When the scandium palladium silver oxide Sc3PdAg3O8 (C2/m, No. 12) is calculated with DFT (r2SCAN), the lattice parameter a is 10.95 Å, the b lattice parameter is 6.285 Å and the c is 7.523 Å.

We ran DFT (r2SCAN) on the cesium sodium vanadium oxide Cs2NaVO4 (P21/m, No. 11) and found that its lattice parameter a is 6.053 Å, its b lattice parameter is 6.164 Å, its c is 8.320 Å, its ρ is 4.325 g/cm^3, its avg. NN distance rNN is 2.128 Å and its lattice parameter β (conventional cell) is 92.97 deg. When Cs2NaVO4 (P21/m) is measured, a = 8.399, b = 6.247, c = 6.148 Å (diffraction, on the paper's own axes).

We ran DFT (r2SCAN) on the strontium lanthanum oxide SrLaO4 (Cm, No. 8) and found that its lattice parameter a is 6.994 Å, its b lattice parameter is 4.094 Å, its c is 6.812 Å, its ρ is 4.982 g/cm^3, its avg. NN distance rNN is 2.019 Å and its lattice parameter β (conventional cell) is 96.84 deg.

When an Ag(In) center (site 2 of 3) in ordered Mg0.5Zn1.5LaIn2 (C222, No. 21) (1 in every 12 substituted) is calculated with DFT (r2SCAN), the lattice parameter a is 6.374 Å, the b lattice parameter is 6.378 Å, the c is 11.55 Å, the mean dopant-site bond length (CN = 4) is 2.681 Å and the relative change in volume per atom is -0.651 %.

When P substituting for Se in Zr3S4Se2 (P-3m1) (1 in 14) is calculated with r2SCAN+D3(BJ), the lattice parameter a is 3.705 Å, the c is 17.78 Å, the mean dopant-site bond length (CN = 3) is 2.556 Å and the relative change in volume per atom is -0.750 %.

We ran DFT (r2SCAN) on a Ba(La) center in lanthanum nickel oxide La2NiO4 (Cmce, No. 64) (with 25% barium) and found that its lattice parameter a is 5.413 Å, its b lattice parameter is 12.85 Å, its c is 5.488 Å, its mean dopant-site bond length (CN = 9) is 2.740 Å and its relative change in volume per atom is -0.058 %.

We ran DFT (r2SCAN) on Heusler FeCo2Ge and found that its lattice parameter a is 5.703 Å. Measurements on it find a = 5.743 Å (powder X-ray diffraction).

When an atomically thin sheet of palladium vanadium sulfide Pd3V2S8 is calculated with DFT-PBEsol, the lattice parameter a is 7.106 Å and the thickness t measured between outermost atomic centres is 7.943 Å.

We ran DFT (r2SCAN) on W substituting for Ta (site 2 of 2) in K2BaTa3O9 (P-3m1) (1 in 6) and found that its lattice parameter a is 5.677 Å, its c is 6.964 Å, its mean dopant-site bond length (CN = 6) is 1.996 Å and its relative change in volume per atom is -0.711 %.

When TaZn7 intermetallic (Fm-3m, No. 225) is calculated with DFT (r2SCAN), the lattice parameter a is 7.792 Å.

We ran hybrid DFT (HSE06) on Hf2Ni2GaBi (I-42d) and found that its lattice parameter a is 6.015 Å, its c is 11.99 Å, its ρ is 11.53 g/cm^3, its avg. NN distance rNN is 2.543 Å and its mean bond length at the Hf site for 10-fold coordination is 2.845 Å.

We ran DFT (r2SCAN) on Se substituting for Cl (6-fold site) in Cs2ScCl5 (P4/mmm) (1 in 20) and found that its lattice parameter a is 7.508 Å, its c is 5.101 Å, its mean dopant-site bond length (CN = 2) is 2.624 Å and its relative change in volume per atom is 1.356 %.

We ran DFT (r2SCAN) on Mg3Y3Au2Al intermetallic (P-62m, No. 189) and found that its lattice parameter a is 7.671 Å and its c is 4.055 Å.

When a Si(P) center in SrSnP2O8 (C2/m, No. 12) (1 in every 6 substituted) is calculated with hybrid DFT (HSE06), the lattice parameter a is 8.235 Å, the b lattice parameter is 5.289 Å, the c is 7.512 Å, the mean dopant-site bond length (CN = 4) is 1.625 Å and the relative change in volume per atom is 0.948 %.

When LaPtGeSi (P21/m, No. 11) is calculated with DFT (r2SCAN), the lattice parameter a is 4.357 Å, the b lattice parameter is 4.339 Å, the c is 8.883 Å, the ρ is 8.866 g/cm^3, the avg. NN distance rNN is 2.668 Å and the lattice parameter β (conventional cell) is 104.2 deg.

We ran DFT (r2SCAN) on Pd substituting for Sb (6-fold site) in Sb4Te3 (R-3m) (1 in 16) and found that its lattice parameter a is 4.275 Å, its c is 41.98 Å, its mean dopant-site bond length (CN = 6) is 2.875 Å and its relative change in volume per atom is -5.138 %.